DFT results

r²SCAN+rVV10 gives the (011) surface plane of germanium difluoride (GeF<sub>2</sub>) (#19) a γ<sub>surf</sub> of 0.22 J/m^2.
DFT (PBEsol) predicts that Si-face 3C-SiC(111) terminated with 2/3 F and 1/3 OH has a grafting reaction energy of -1.03 eV per site.
r²SCAN+rVV10 predicts that Cd(ClO<sub>3</sub>)<sub>2</sub> (#43) has an average volume per atom of 12.8 Å^3/atom.
HSE06 multiphonon and radiative capture in SRH statistics predicts that Ga<sub>18</sub>In<sub>18</sub>N<sub>36</sub>:Ca (250 nm thick, background doping 1e18 cm⁻³) has a log10 of the SRH recombination lifetime of -8.60 s.
r²SCAN+rVV10 gives W<sub>2</sub>SCl<sub>2</sub> (#63) an average volume per atom of 21.4 Å^3/atom.
VASP (mBJ) gives 0.92 µm of GaP, doped to 1e15 cm⁻³ (remark: an upper limit) a base-10 logarithm of the tunnel current density at breakdown of -20 A/cm².
DFT (r2SCAN) predicts that Ca<sub>5</sub>ZnO<sub>6</sub> (#12) has a magnetic moment of 0.00 μB/atom.
DFT (r2SCAN) predicts that Hf<sub>3</sub>Nb<sub>2</sub>Ga<sub>3</sub>(10-11) surface (#193) has an electron work function of 3.73 eV.
DFT (PBE) gives CaLa<sub>2</sub>Ir<sub>3</sub>Sn<sub>3</sub>(031) surface (#38) a γ<sub>surf</sub> of 1.03 J/m^2.
DFT (r2SCAN) predicts that PbTiO4 (P2/c) has a magnetic moment of 0.00 μB/atom.
DFT (r2SCAN) predicts that K3GaO3 (C2/m) has a ΔH<sub>f</sub> of -1.78 eV/atom.
DFT (r2SCAN) predicts that AgZn<sub>2</sub>InTe<sub>4</sub> (#121) has an average volume per atom of 31.2 Å^3/atom.
DFT (r2SCAN) gives CaCeBi<sub>2</sub>O<sub>6</sub> (#12) a magnetic moment of 0.00 μB/atom.
r²SCAN+rVV10 gives KErTe<sub>2</sub> (#166) an average volume per atom of 34.2 Å^3/atom. In the lab, it shows a volume of 34.06 Å³/atom (diffraction).
r²SCAN+rVV10 gives PtHg (#166) a ρ of 18.46 g/cm³, an atomisation energy per atom of 3.29 eV/atom and a DOS(E<sub>F</sub>) of 0.498 per eV per atom.
r²SCAN+rVV10 gives MgCd<sub>3</sub>Cl<sub>8</sub> (#164) a calculated E<sub>g</sub> of 4.36 eV.